| formula | symmetry | system | functional | E_vac − E_F [eV] | experimental value |
|---|---|---|---|---|---|
| CuHf6N4 | P-3m1 | (01-14) surface | DFT-r2SCAN | 3.19 | - |
| Zr₃O₂(101̄1) slab | R3̄c, No. 167 | - | DFT-PBEsol | 2.95 | - |
| In₂SbTe(110) slab | P4/mmm, No. 123 | - | r²SCAN+rVV10 | 4.51 | - |
| SrBi₂(112̄) slab | P2₁/m, No. 11 | - | DFT-r2SCAN | 3.69 | - |
| ThCo₂Ge₂(116) slab | I4/mmm, No. 139 | - | DFT-r2SCAN | 3.92 | - |
| Zr5TaC6 | C2/m | (10-1) surface | DFT-r2SCAN | 3.68 | - |
| HfNi₂Al₅(114) slab | I4/mmm, No. 139 | non-spin-polarized | DFT-r2SCAN | 4.53 | - |
| WFeB(013) slab | Pnma, No. 62 | - | DFT-r2SCAN | 4.71 | - |
| Zr₂CoP(100) slab | P2₁/m, No. 11 | non-spin-polarized | DFT-PBEsol | 3.85 | - |
| RhPt₃(213) slab | I4/mmm, No. 139 | - | DFT-r2SCAN | 5.24 | - |
| CsMnP | P4/nmm | (001) surface | r²SCAN+rVV10 | 1.72 | - |
| LiSnTe₂(0001) slab | R3̄m, No. 166 | - | DFT-r2SCAN | 3.73 | - |
| Ac2SnTe | I41/amd | (001) surface | DFT-r2SCAN | 3.37 | - |
| La5CuBi3 | P63/mcm | (10-10) surface | DFT-PBEsol | 3.54 | - |
| LiPd₂Tl(100) slab | I4/mmm, No. 139 | - | DFT-r2SCAN | 3.78 | - |
| Y₂CuGeBi(0001) slab | P6₃/mmc, No. 194 | - | DFT-r2SCAN | 4.54 | - |
| Sc5W2C7 | Cmmm | (041) surface | r²SCAN+rVV10 | 3.60 | - |
| Th2Se3 | Pnma | (101) surface | DFT-r2SCAN | 3.86 | - |
| GdPdAl(100) slab | Pnma, No. 62 | - | DFT-r2SCAN | 2.78 | - |
| AcIr2Zn4 | P42/mnm | (110) surface | DFT-r2SCAN | 4.12 | - |
| Ba₂CuCd(0001) slab | P6₃/mmc, No. 194 | - | r²SCAN+rVV10 | 2.51 | - |
| Hf₅MnZn₄(105) slab | P4/mmm, No. 123 | non-spin-polarized | DFT-r2SCAN | 4.28 | - |
| fcc Sc(100) slab | - | - | r²SCAN+rVV10 | 3.29 | Sc (P63/mmc): work function 3.5 eV |
| ScPdGa(201) slab | Pnma, No. 62 | - | DFT-r2SCAN | 3.70 | - |
| BaPd₃Sb(121) slab | Imma, No. 74 | - | r²SCAN+rVV10 | 3.90 | - |
| Y₂BC(201̄) slab | C2/m, No. 12 | - | vdW-DF3-opt2 | 3.59 | - |
| ZrFeIr(110) slab | Imma, No. 74 | - | DFT-r2SCAN | 3.87 | - |
| CaYIn(112̄3) slab | P6₃/mmc, No. 194 | - | DFT-r2SCAN | 3.13 | - |
| L11 PdPt | R-3m | (01-12) surface | DFT-r2SCAN | 5.47 | - |
| Al₃Se₄(0001) slab | R3̄m, No. 166 | - | r²SCAN+rVV10 | 4.60 | - |
| YPt2Zn9 | I41/amd | (110) surface | DFT-r2SCAN | 3.94 | - |
| ZnTi4N3 | P63/mmc | (10-12) surface | DFT-r2SCAN | 3.29 | - |